Simulation summary

When NbW7 (#123) (at 8 gigapascals) is calculated with OFR2, the average volume per atom is 15.6 A^3/atom.
We ran EAM (force field) on Ag8Ni (#139) and found that its average volume per atom is 16.6 A^3/atom.
We ran DFT-PBEsol on Ag2Al2S2TeSe (#1) (P1-ordered, unlike-pair fraction 67%) and found that its average volume per atom is 23.6 A^3/atom.
When In3Al2Sb3As2 (#8) (-2% biaxial strain parallel to (001)) is calculated with DFT-PBEsol, the average volume per atom is 28.9 A^3/atom.
Measurements on BaGe2 (I41/amd) find a volume of 27.76 Å³/atom (diffraction). We ran SOGGA11 on BaGe2 (barium digermanide) (#191) and found that its average volume per atom is 29.4 A^3/atom.
When VNiAs (#62) ([100] axis strained uniaxially by +1%) is calculated with DFT-HSE06, the average volume per atom is 12.8 A^3/atom.
We ran PET-OMAD-S (machine-learned potential) on Mg2SnHg2S5 (R3m) (at 12 GPa) and found that its average volume per atom is 17.4 A^3/atom.
We ran DFT-r2SCAN on NbAg5Zn4 (#123) and found that its average volume per atom is 15.9 A^3/atom.
We ran DFT-PBEsol on YScSe (#129) and found that its average volume per atom is 21.1 A^3/atom.
When Cu2MgSnS2Se2 (#5) is calculated with PET-OMAD-S (machine-learned potential), the average volume per atom is 21.8 A^3/atom.
We ran PET-MAD-S 1.6 (machine-learned potential) on K3RbMgP2 (#160) and found that its average volume per atom is 37.8 A^3/atom.
When Zr4HfTaMo2C8 (#12) (-2% biaxial strain parallel to (001)) is calculated with DFT-r2SCAN, the average volume per atom is 11.6 A^3/atom.
As measured, unstrained RuAl (Pm-3m) has a volume of 13.39 Å³/atom (diffraction). We ran DFT-PBEsol on B2 ruthenium aluminide (+0.8% biaxial strain parallel to (110)) and found that its average volume per atom is 13.3 A^3/atom.
When Fe2Pt (#12) is calculated with DFT-PBEsol, the average volume per atom is 12.9 A^3/atom.
When ZrCo5NiGe6 (#35) is calculated with DFT-PBEsol, the average volume per atom is 12.9 A^3/atom.
When Sn5Ge3O8 (#99) (+0.75% biaxial strain parallel to (001)) is calculated with r2SCAN+rVV10, the average volume per atom is 16.0 A^3/atom.